C7H6CoN4 (C2/c): theory against experiment

### Volume
| source | value | notes |
|---|---|---|
| r²SCAN+rVV10 | 11.52 Å³/atom | calculated |
| measured | 12.00 Å³/atom | 298 K, diffraction |